1. TlGe2SbSe6 (P1): DFT (PBEsol) ρ_calc 5.68 g/cm³
2. NaZnP (P4/nmm, No. 129): r2SCAN meta-GGA computed smallest direct gap 1.21 eV
3. RbYS₂ (R3̄m, No. 166): HSE06 hybrid DFT computed bandgap energy 3.26 eV [experimental value: RbYS2 (R-3m): band gap 4.04 eV (doped, band edge in photoluminescence excitation)]
4. Cs₂H(SH) (I4/m, No. 87): r2SCAN+rVV10 average volume per atom 26.0 Å3/atom